Simulation summary

Compound	Space group	System	Theory	Remark	Bulk modulus [GPa]	experiment
Sc4AuAg2In	R-3m, #166	-	r2SCAN	-	91	-
ruthenium monoboride (RuB)	Immm, #71	-	PET-MAD-S 1.6 (machine-learned potential)	-	319	RuB (P-6m2): bulk modulus = 261 GPa (powder)
Sc5Co4Si	P4/mmm, #123	-	PBEsol	-	116	-
CsKIn2O2	Cm, #8	-	MACE-MPA-0 (machine-learned potential)	-	14	-
Hg2MgSeTe2	P3m1, #156	using the Hg2CdSeTe2 cell parameters	PET-MAD-S 1.6 (machine-learned potential)	-	37	-
Ti2VMoC4	C2/m, #12	-	PBEsol	-	307	-
Hf2TaWCr8	P-4m2	-	r2SCAN	-	240	-
BaPbCl4	P4/mmm, #123	-	PET-MAD-S 1.6 (machine-learned potential)	-	38	-
Cr4Co2CAs	P-3m1, #164	-	PBEsol	-	232	-
Fe2Pd8Ga	C2/m	-	PET-OMat-S (machine-learned potential)	-	45	-
Ni3Sn	Pm-3m, #221	using the Ni3Fe cell parameters	PBEsol	-	389	-
Sr2AsI	R-3m, #166	-	PBEsol	-	29	-
Zr4NbN5	R-3m, #166	-	PET-OMat-S (machine-learned potential)	-	248	-
TiGaBr6	R-3, #148	-	SevenNet-0 (machine-learned potential)	-	15	-
TiTa2NiAl8	Fmmm	Fmmm order with 100% unlike pairs	PET-OMat-S (machine-learned potential)	-	121	-
HfZr2S6	P-31m, #162	using the HfTi2S6 cell parameters	rev-vdW-DF2	-	64	-
Fe3Pd3Pt2	Pmmm, #47	-	EAM (force field)	-	211	-
LaAu	Pnma, #62	-	PBEsol	-	76	-
TiV2Mn	Fm-3m, #225	-	PBEsol	-	197	-
Cs2NaAgF6	Fm-3m, #225	-	LDA	-	55	-
MgAgHg2Te4	Ama2	-	PET-MAD-S 1.6 (machine-learned potential)	-	39	-
BaIrRhP2	I-4m2	-	PET-OMat-S (machine-learned potential)	-	87	-
ScCo2Ga	Cmcm, #63	-	PBEsol	-	142	-
Cs2CoSeSF	Cm, #8	-	PBEsol	doubtful: it relaxed to a cell whose proportions differ from the given one's by over 8%	52	-